DFT results

We ran PET-OMat-S (machine-learned potential) on a (110)-oriented cubic InP surface (F-43m) (thickness t = 12.6 Å) and found that its specific surface energy is 0.58 J/m2. In experiments on it, the surface energy is 0.86 J/m² (single crystal, (110) face, indentation bend fracture).
When TiTaCN (R3m) is calculated with DFT-r2SCAN, the near-Fermi-level density of states (DOS, window half-width ≈ 0.4 eV) is 0.324 states/eV per atom.
We ran PBE+D3(BJ) on Te-site As (site 1 of 4) in BiSbSeTe2 (Cm) (on 1 of 12 sublattice sites) and found that its ΔE_sub is 0.69 eV.
We ran DFT-PBEsol on Nb2AlN3 (C2/m) and found that its a is 10.36 Å, its b-axis lattice constant is 2.940 Å and its length of lattice vector c is 8.552 Å.
When Cr2F5 (C2/c) is calculated with DFT-r2SCAN, the a is 7.825 Å, the b-axis lattice constant is 7.414 Å and the length of lattice vector c is 7.115 Å. When it is measured, a = 7.753, b = 7.523, c = 7.448 Å (2 K, neutron powder diffraction, on the paper's own axes).
We ran DFT-PBEsol on Ni-site Ga in nickel copper oxide (NiCuO4) (Imma) (on 1 of 4 sublattice sites) and found that its a is 5.612 Å, its b-axis lattice constant is 5.746 Å, its length of lattice vector c is 8.004 Å, its mean distance between the dopant and its 6 nearest neighbours is 1.985 Å and its ΔV/V (per-atom volumes) is 1.374 %.
When a (101)-oriented ThCr2Si2-type SrCo2P2 surface (thickness t = 3.5 Å) is calculated with DFT (LDA) (remark: doubtful: it includes the strain energy of another functional's geometry), the specific surface energy is 1.51 J/m2.
We ran MACE-MPA-0 (machine-learned potential) on the (10-10) facet of hafnium sulfide (Hf2S) (P63/mmc) (thickness t = 5.8 Å) and found that its specific surface energy is 1.76 J/m2.
We ran SevenNet-0 (machine-learned potential) on a neutral As interstitial in CdAs2O6 (P-31m) (27-atom host supercell, chemical potentials taken from the elemental phases) and found that its formation energy E_f is 3.68 eV.
When rubidium lanthanum silicide (RbLaSi4) (C2221) is calculated with DFT (LDA), the atomic volume is 22.7 Å^3/atom.
We ran DFT-r2SCAN on the (100) surface of Mo2AsP (Pmn21) (4.9 Å film) and found that its near-Fermi-level density of states (DOS, window half-width ≈ 0.2 eV) is 0.454 states/eV per atom.
We ran DFT-PBE on a (100)-oriented tetragonal Pt2Si surface (thickness t = 11.9 Å) and found that its mean nearest-neighbour (NN) spacing is 2.462 Å, its z_max − z_min of the slab's atomic positions is 10.01 Å and its min. internuclear distance is 2.424 Å.
We ran DFT-PBE on the (11-20) facet of indium gallium aluminum arsenide (InGaAlAs3) (P3m1) (thickness t = 8.3 Å) and found that its calculated band gap E_g is 1.15 eV.
We ran DFT-r2SCAN on a 2D slab of Sc4SeTe4S (remark: doubtful: it includes the strain energy of another functional's geometry) and found that its E_form is -1.44 eV/atom.
When As-site Ge (site 1 of 3) in Ga2PAs (Pm) (on 1 of 6 sublattice sites) is calculated with DFT (LDA) (remark: doubtful: it includes the strain energy of another functional's geometry), the ΔE_sub is 1.20 eV.
When a neutral Sn vacancy (site 1 of 3) in Sn3Ge3N8 (Pm) (28 atoms/cell) is calculated with DFT-PBEsol, the total magnetic moment per cell is 4 Bohr magnetons and the maximum spin magnetic moment on a single atom is 0.615 Bohr magnetons.
When Y-site Zr in lanthanum yttrium oxide (LaYO3) (P3m1) (doped with 16.7% zirconium) is calculated with DFT-PBEsol, the total magnetic moment per cell is 1 Bohr magnetons and the maximum spin magnetic moment on a single atom is 0.077 Bohr magnetons.
When a (110)-oriented beta-Sn surface (I41/amd) (thickness t = 4.1 Å) is calculated with DFT-PBEsol, the calculated band gap E_g is 0.00 eV. In experiments on bulk Sn (I41/amd), the band gap is 0 eV (a metal, no gap).
When Ti-site Mn in TiNbCN (R3m) (on 1 of 7 sublattice sites) is calculated with SevenNet-0 (machine-learned potential), the ΔE_sub is 3.07 eV.
When the (11-20) facet of magnesium cadmium sulfide (MgCdS2) (P3m1) (thickness t = 4.1 Å) is calculated with DFT-PBEsol, the ionization potential (IP) is 6.47 eV.
When Si-site Al (site 8 of 8) in hafnium titanium silicide (HfTi7Si8) (Pm) (doped with 3.12% aluminum) is calculated with DFT-r2SCAN, the near-Fermi-level density of states (DOS, window half-width ≈ 0.4 eV) is 0.370 states/eV per atom.
We ran PBE+D3 on F substituting for O (site 1 of 3) in SeO2 (Pmc21) (1 in 16) (remark: doubtful: the moment doesn't fit the electron count, so bands are partly filled on this k-mesh) and found that its calculated largest E_g near the Fermi energy is 2.135 eV and its calculated highest occupied to lowest unoccupied eigenvalue gap is 0.000 eV.
When zirconium vanadium cobalt hydride (Zr2VCoH6) (Amm2) is calculated with DFT-PBE, the calculated band gap E_g is 0.00 eV.
We ran DFT-HSE06 on the (11-20) facet of hafnium zirconium sulfide (HfZr2S6) (P-3m1) (thickness t = 4.7 Å) and found that its calculated E_g^dir is 1.417 eV.